Q: What does MS2 give for TaAu3 (space group Pm-3m)?
A: The calculated VBM–CBM gap is 0.00 eV.

Task: estimate the r2SCAN result for ordered Zr0.5Ti0.5SnSe (space group P4mm) (under an applied pressure of 2 GPa).
Answer: relative volume change -1.948 %

Q: What does SCAN give for L12 Pt3Ag (space group Pm-3m) (-1% uniaxial strain along [110]) (remark: doubtful)?
A: The mean density of states in a window of roughly ±0.2 eV centred on E_F is 0.854 states/eV per atom.

Task: estimate the MACE-MPA-0 (machine-learned potential) result for V3CrC4 (space group P4/mmm).
Answer: atomic volume 8.8 A^3/atom

As measured, unstrained CdGeAs2 (chalcopyrite, I-42d) has a density of 5.6 g/cm³ (298 K, crystalline). As measured, unstrained CdGeAs2 (tetragonal chalcopyrite, I-42d) has a = 5.945, c = 11.215 Å (high-resolution XRD).
Q: What does PBEsol give for chalcopyrite CdGeAs2 (space group I-42d) (+0.75% equibiaxial strain in (110))?
A: The cell length a is 5.946 Å, the cell length c is 11.41 Å, the D_calc is 5.512 g/cm3, the mean distance to the closest neighbouring atom is 2.498 Å, the shortest As nearest-neighbour distance is 2.456 Å and the distance from As to its farthest first-shell neighbor is 2.632 Å.

Task: estimate the MS-PBEl result for InAl2B2As5 (space group P1) (P1 ordering, 63% unlike pairs) (remark: doubtful: it includes the strain energy of another functional's geometry).
Answer: E_rel (reference: Cm ordering, 37% unlike pairs) -21.86 meV per atom

Q: What does r2SCAN give for Hf2Ti2PdCu (space group Cmmm) (-3.6% biaxial strain in (001), no Poisson relaxation)?
A: The mean distance to the closest neighbouring atom is 2.710 Å, the shortest Cu nearest-neighbour distance is 2.697 Å and the distance from Cu to its farthest first-shell neighbor is 3.000 Å.

Task: estimate the SevenNet-0 (machine-learned potential) result for BaEu4Y4 (space group I4/mmm).
Answer: formation energy per atom 0.13 eV/atom

Task: estimate the v2-sregTM result for Ba2MgRhO6 (space group Fm-3m) (remark: not the ground state).
Answer: total magnetic moment per atom 0.30 μB per atom

As measured, TiB2 (P6/mmm) has a C12 of 49 GPa (by resonant ultrasound spectroscopy, on a single crystal). As measured, unstrained TiB2 (P6/mmm) has a C11 of 660 GPa (single crystal, dynamic resonance). As measured, unstrained TiB2 (hexagonal, P6/mmm) has a shear modulus of 259 GPa (average shear modulus), a Young's modulus of 560 GPa and a C13 of 99 GPa.
Q: What does r2SCAN give for TiB2 (space group P6/mmm) (on the lattice of CrB2)?
A: The mean density of states in a window of roughly ±0.2 eV centred on E_F is 0.108 states/eV per atom, the Hill shear modulus is 330.1 GPa, the VRH Young's modulus is 755.2 GPa, the elastic tensor component C11 is 826.5 GPa, the elastic tensor component C12 is 101.5 GPa and the elastic tensor component C13 is 178.7 GPa.

Task: estimate the r2SCAN result for ordered Sn0.5Ge0.125Si0.375 (space group P3m1).
Answer: calculated VBM–CBM gap 0.00 eV

Q: What does PBEsol give for Ba2ScTaO6 (space group P4/mmm) (-1.5% uniaxial strain along [001], other dimensions held)?
A: The elastic strain energy is 3.068 meV per atom and the tension-positive uniaxial stress is -4.481 GPa.

Task: estimate the MACE-MPA-0 (machine-learned potential) result for Mn6IrCo (space group P4/mmm).
Answer: atomic volume 11.7 A^3/atom

Q: What does mBEEF give for C2H6Mg (space group P21/c)?
A: The orientationally averaged effective hole mass (harmonic average) is 2.177 m0.

Task: estimate the rev-vdW-DF2 result for SnPSe (space group Pnna).
Answer: atomic volume 27.4 A^3/atom

Q: What does rev-vdW-DF2 give for BiAs2InSe2Te4 (space group Pm) (+3% biaxial strain in the (001) plane)?
A: The elastic strain energy is 9.716 meV per atom and the mean in-plane normal stress in the tension-positive convention is 1.714 GPa.

Task: estimate the r2SCAN result for ZrTiZnGa (space group I-4m2) (-1.2% equibiaxial strain in (001)).
Answer: mean density of states in a window of roughly ±0.2 eV centred on E_F 0.741 states/eV per atom, average Fermi velocity 3.417 10⁵ m/s, elastic strain energy 2.239 meV per atom and mean in-plane normal stress in the tension-positive convention -1.665 GPa

Q: What does PET-OMat-S (machine-learned potential) give for μ-Nb6Co7 (space group R-3m) (under an applied pressure of 10 GPa)?
A: The atomic volume is 13.1 A^3/atom.

Task: estimate the PBEsol+SOC result for V8Cr (space group I4/mmm).
Answer: mean density of states in a window of roughly ±0.2 eV centred on E_F 1.585 states/eV per atom

Task: estimate the Stillinger-Weber (force field) result for ordered Hg0.2Zn0.8S0.4Te0.6 (space group R3m).
Answer: atomic volume 25.7 A^3/atom

Q: What does LC-ωPBE give for ordered Ga0.2Al0.8As0.8Sb0.2 (space group Imm2) (-1.5% equibiaxial strain in (001)) (remark: doubtful: the k-mesh, or the interpolation on it, may be too coarse)?
A: The calculated VBM–CBM gap is 7.31 eV.

Task: estimate the MS2 result for HfGaB4 (space group Immm) (remark: doubtful: it includes the strain energy of another functional's geometry).
Answer: formation energy per atom -0.30 eV/atom

Task: estimate the PBEsol result for Mn2C (space group Pnnm) (under uniaxial strain of +1.6% in the [010] direction).
Answer: total magnetic moment per atom 1.03 μB per atom

Task: estimate the PBEsol result for Mg6SnSiNF (space group F-43m).
Answer: calculated VBM–CBM gap 0.00 eV

Task: estimate the LDA result for TlGeP (space group P3m1).
Answer: reflectance R at λ = 589 nm 42.67 %, 589 nm refractive index 3.683, extinction coefficient k at 589 nm 1.941, 193 nm refractive index 0.942 and extinction coefficient k at 193 nm 2.397

Q: What does r2SCAN give for Sn2PbTe3 (space group C2/c)?
A: The D_calc is 6.903 g/cm3, the mean distance to the closest neighbouring atom is 3.188 Å, the cell length a is 7.876 Å, the unit cell dimension b is 13.63 Å, the cell length c is 7.866 Å and the conventional-cell β is 109.4 °.

Q: What does HSE06+D3 give for C2H6N10O2 (space group P-1) (under an applied pressure of 3 GPa)?
A: The distance from C to its farthest first-shell neighbor is 1.424 Å.

Q: What does LDA give for VMnIrRh (space group Pmmm) (+1.5% biaxial strain in the (001) plane)?
A: The total magnetic moment per atom is 0.33 μB per atom.

Task: estimate the HSEsol result for CsCl-type SnTe.
Answer: mean density of states in a window of roughly ±0.2 eV centred on E_F 0.586 states/eV per atom and average Fermi velocity 9.071 10⁵ m/s

Q: What does r2SCAN+rVV10 give for Cu4IrNiAl6 (space group P4mm)?
A: The atomic volume is 12.7 A^3/atom.

Q: What does PET-OMat-S (machine-learned potential) give for LiTiSe2 (space group P-3m1) (under an applied pressure of 4 GPa)?
A: The atomic volume is 17.4 A^3/atom.

Q: What does PBEsol give for NbNi2Al (space group P4/mmm) (in the unit cell of NbPd2Al)?
A: The elastic tensor component C13 is 64.49 GPa, the elastic tensor component C33 is 119.2 GPa, the elastic tensor component C44 is 75.33 GPa, the polycrystalline Poisson's ratio ν (Hill average) is 0.257, the longitudinal acoustic velocity (polycrystalline average) is 4.892 km s⁻¹ and the transverse wave speed c_T in a polycrystalline solid is 2.800 km s⁻¹.